Calculated properties

DFT (LDA) gives SnMgO2 in No. 8 an electron effective mass of 0.46 m_0.

DFT-PBEsol predicts that Ta3W2C5 in No. 166 (under +3.6% shear between [1-100] and [11-20]) has a calculated bandgap of 0.0 eV.

DFT-PBE predicts that BiPb2TaO6 in No. 225 has an average volume per atom of 16 Å3/atom.

PET-OMat-S (machine-learned potential) predicts that Ag3Cu3Sb2 in Pmm2 has a ΔE_f of 0.1 eV atom⁻¹.

MACE-MPA-0+D3(BJ) (machine-learned potential) gives CuBiOCl2 in No. 63 (remark: without LO-TO splitting) a maximum zone-center phonon frequency (no LO-TO splitting) of 388 1/cm.

DFT-PBEsol gives MnFeAl2 in No. 123 (uniaxially strained by -0.5% along [100]) a density of electronic states g(E) within roughly 0.2 eV on either side of the Fermi level of 0.799 states/eV per atom, a Fermi-surface average of v_F of 2.654 10⁵ m/s, a spin polarization near the Fermi level of -60.61 %, a largest on-site spin moment of 2.105 Bohr magnetons, an energy difference ΔE with respect to the unstrained lattice of 0.226 meV atom⁻¹ and a uniaxial stress σ (positive in tension) of -0.882 GPa.

DFT-PBE gives a two-dimensional structure of MgSnS2 an electron effective mass of 0.29 m_0.

TPSS gives cristobalite-type BAsO4 in I-4 a calculated bandgap of 4.5 eV.

DFT (r2SCAN) predicts that ZrSiC2 in No. 186 has a crystal density of 4.444 g/cm^3, a mean nearest-neighbor separation of 1.954 angstrom, a unit-cell parameter a of 3.374 angstrom, a c-axis length of 10.87 angstrom and a ⟨d⟩ from the Zr site to its 4 NNs of 2.144 angstrom.

DFT-PBE predicts that a two-dimensional structure of GeCrTe3 (biaxial strain ε_∥ = +1%) has a conduction band minimum below the vacuum level of 4.6 eV.

DFT-PBEsol gives Ag4PdNiSn2 in Pm (+1% biaxial strain in the (001) plane) a unit-cell parameter a of 4.905 angstrom, a cell parameter along the b axis of 4.660 angstrom, a c-axis length of 5.867 angstrom, a crystal density of 10.33 g/cm^3, a mean nearest-neighbor separation of 2.794 angstrom and a d_min(Sn–first shell) of 2.755 angstrom.

GFN1-xTB (tight binding) gives B3 AlP (uniaxially strained by -4.5% along [110]) a lowest zone-centre optic mode frequency (negative when imaginary) of 371.8 1/cm.

DFT-PBE gives Zn2As2O7 in No. 12 (-2.4% biaxial strain parallel to (010)) a unit-cell parameter a of 6.614 angstrom, a cell parameter along the b axis of 8.864 angstrom, a c-axis length of 4.758 angstrom, a crystal density of 4.835 g/cm^3, a mean nearest-neighbor separation of 1.773 angstrom and a d_min(As–first shell) of 1.707 angstrom.

AM05 predicts that CaCl2 in Fm-3m (+3% biaxial strain in the (001) plane) has a lowest zone-centre optic mode frequency (negative when imaginary) of 119.8 1/cm, an average ε_∞ of 3.083, a mean long-wavelength refractive index of 1.756 and a n_e − n_o of -0.005. In the lab, unstrained CaCl2 (hydrophilite, Pnnm) shows a refractive index of 1.605 (at 589 nm).

optB86b-vdW predicts that FePtNi2 in No. 25 has a density of electronic states g(E) within roughly 0.2 eV on either side of the Fermi level of 0.885 states/eV per atom, a spin polarization near the Fermi level of -59.19 % and a largest on-site spin moment of 3.021 Bohr magnetons.

DFT-PBE gives thortveitite-type Mg2As2O7 in C2/m (+3% biaxial strain in the (010) plane) (remark: without LO-TO splitting) a maximum zone-center phonon frequency (no LO-TO splitting) of 889 1/cm. Experimentally, unstrained Mg2As2O7 (C2/m) has a highest zone-centre phonon of 1006 cm⁻¹ (powder, highest infrared absorption maximum).

DFT-PBEsol predicts that ordered ZnS0.5Se0.5 in No. 156 (under biaxial strain of -3.6% in the (0001) plane, other dimensions fixed) has a mean nearest-neighbor separation of 2.296 angstrom, a d_min(Se–first shell) of 2.356 angstrom and a longest Se–X distance (X = first-shell neighbor) of 2.396 angstrom.

PET-MAD-S 1.6 (machine-learned potential) gives WO3 in Pm-3m (on the lattice of ReO3) a polycrystalline shear modulus in the Voigt-Reuss-Hill approximation of 127.2 GPa, a Hill-averaged Young's modulus of 330.3 GPa, a single-crystal elastic constant C11 of 696.5 GPa, a single-crystal elastic constant C12 of 61.33 GPa, a single-crystal elastic constant C44 of 61.33 GPa and a ν (Hill average) of 0.298.

DFT (LDA) gives ordered NiGe0.5Si0.5 in No. 4 a ΔE_f of -0.4 eV atom⁻¹.

PET-OMat-S+D3(BJ) (machine-learned potential) gives CaCdI4 in No. 10 a compression modulus of 15 GPa.

DFT (r2SCAN) gives GeO2 in No. 92 an average volume per atom of 15 Å3/atom. When GeO2 (P42/mnm) is measured, the volume is 9.22 Å³/atom (diffraction).

DFT-PBEsol gives Ge13Si in R3m (+1.5% biaxial strain in the (10-10) plane) an average volume per atom of 23 Å3/atom.

DFT-PBE gives GeHf2N4 in No. 11 a ⟨d⟩ from the Hf site to its 4 NNs of 2.074 angstrom.

PET-OMat-S+D3(BJ) (machine-learned potential) predicts that LuF3 in P-3m1 has an average volume per atom of 14 Å3/atom.

PBE+D3(BJ) gives ordered MoS1.5Se0.5 in No. 31 (+1.5% biaxial strain parallel to (010)) an energy difference ΔE with respect to the unstrained lattice of 6.063 meV atom⁻¹ and an average in-plane normal stress (+ tensile, − compressive) of 3.756 GPa.

DFT-PBE gives GaAs in No. 194 a density of electronic states g(E) within roughly 0.2 eV on either side of the Fermi level of 0.445 states/eV per atom, a Fermi-surface average of v_F of 8.481 10⁵ m/s and a total energy per atom referenced to the wurtzite (B4) structure of 323.4 meV atom⁻¹.

DFT-PBE gives ordered Ga0.25Sc0.75N in No. 215 (remark: without LO-TO splitting) a maximum zone-center phonon frequency (no LO-TO splitting) of 611 1/cm.

DFT-PBE gives BaNi9P5 in No. 194 a ΔE_f of -0.7 eV atom⁻¹.

LAK predicts that TiNbRu4Al2 in No. 123 (+2% biaxial strain parallel to (001)) has a density of electronic states g(E) within roughly 0.2 eV on either side of the Fermi level of 0.595 states/eV per atom.

GFN1-xTB (tight binding) gives NbPtSe4 in No. 10 a compression modulus of 66 GPa.

DFT (r2SCAN) gives ordered Sn0.25Si0.75 in No. 160 (lattice fixed to that of GeSi3) a density of electronic states g(E) within roughly 0.2 eV on either side of the Fermi level of 0.082 states/eV per atom.

DFT (LDA) gives K2Se in P63/mmc (on the lattice of K2S) a calculated minimum vertical band gap of 2.198 eV.